Computed values

Formula  Symmetry  Case  experimental value  Method  Remark  Result
NiPtAl2  P4/mmm  +3% shear strain between [100] and [001]  -  HSE06  -  density of states within about 0.2 eV of the Fermi level 0.271 states/eV per atom; mean Fermi velocity 9.846 10⁵ m/s; energy relative to the unstrained cell 3.884 meV/atom; shear stress 3.209 GPa
Ga5CoDy  No. 123  -  -  PBEsol  -  density of states within about 0.2 eV of the Fermi level 0.964 states/eV per atom; spin polarisation near the Fermi level -70.01 %; largest spin moment on one atom 4.636 μB
Co4MgCa  No. 216  -  -  r2SCAN  -  density of states within about 0.2 eV of the Fermi level 0.725 states/eV per atom; spin polarisation near the Fermi level -70.18 %; largest spin moment on one atom 1.779 μB
CoMoTi  No. 156  in the WMoCo lattice  -  mBEEF  -  density of states within about 0.2 eV of the Fermi level 1.004 states/eV per atom; mean Fermi velocity 2.813 10⁵ m/s; spin polarisation near the Fermi level -8.46 %; largest spin moment on one atom 1.689 μB
Fe5Ge2  No. 12  spin-restricted  -  r2SCAN  -  density of states within about 0.2 eV of the Fermi level 1.190 states/eV per atom; energy relative to the ferromagnetic start 736.3 meV per Fe atom
SnCd2S2Se  I4mm  -  -  vdW-DF3-opt2  -  density of states within about 0.2 eV of the Fermi level 0.164 states/eV per atom
YbMn2Ge2  I4/mmm  +0.8% biaxial strain in the (001) plane  YbMn2Ge2 (I4/mmm): ordered moment 3.03 μB (for Mn, at 10 K, by neutron diffraction, on a powder)  r2SCAN  not the ground state; 4f moments left out  density of states within about 0.2 eV of the Fermi level 0.386 states/eV per atom; spin polarisation near the Fermi level 2.65 %; largest spin moment on one atom 3.853 μB; energy relative to the unstrained cell 0.770 meV/atom; mean in-plane stress, positive in tension 0.988 GPa
NiPd2Si4  No. 12  -  -  LDA  -  density of states within about 0.2 eV of the Fermi level 0.340 states/eV per atom